Simulation summary

Crystal & Space group & Case & Functional & Remark & Result & experiment \\
\hline
ordered Sn1.5Ge0.5SiN4 & Pm, monoclinic & - & PBE & - & V/N 13.8 Å³/atom & - \\
ordered AuCl0.5Br0.5 & P4/mmm, tetragonal & - & r2SCAN+D3(BJ) & - & formation energy 0.20 eV/atom & - \\
rutile-type NiF2 & - & -0.8% biaxial strain parallel to (001) & r²SCAN & - & V/N 10.9 Å³/atom & unstrained NiF2 (P42/mnm): volume = 11.11 Å³/atom (diffraction) \\
Bi1 K1 O3 & R-3c, rhombohedral & - & PBEsol & doubtful: the gap is so narrow that the bands may be crossed or inverted & computed smallest valence-to-conduction band gap at the same k-point 0.128 eV & - \\
Ge2 Ni1 Pd1 & Pmn21, orthorhombic & -4.5% biaxial strain parallel to (001) & PBEsol & - & V/N 14.1 Å³/atom & - \\
O5 Ta2 & Cmmm, orthorhombic & under uniaxial strain of +1.5% in the [001] direction & LDA & - & V/N 13.6 Å³/atom & unstrained O5 Ta2 (Pmmm): volume = 12.73 Å³/atom (diffraction) \\
ThGa2 & I41/amd & -0.8% biaxial strain in the (001) plane & PBEsol & - & energy difference ΔE with respect to the unstrained lattice 1.709 meV/atom; average in-plane stress (σxx + σyy)/2 (tensile > 0) -1.676 GPa & - \\
Cr3 Pt1 & P63/mmc, hexagonal & - & TPSS & - & electronic DOS in a window of about ±0.2 eV centered on the Fermi energy 1.034 states/eV per atom & - \\
HfSnO4 & P-4m2 & - & r2SCANh & - & computed smallest valence-to-conduction band gap at the same k-point 3.531 eV & - \\
Be3 Cd1 F8 & C2/m, monoclinic & - & GLLB-SC & - & computed smallest valence-to-conduction band gap at the same k-point 9.332 eV & - \\
Hf3 N8 Si3 & R3, rhombohedral & strained +1.12% in shear between [0001] and [1-100] & revPBE & - & electron band mass 1.01 m0 & - \\
full-Heusler VNi2Sn & - & - & SevenNet-0 (machine-learned potential) & - & formation energy -0.15 eV/atom & - \\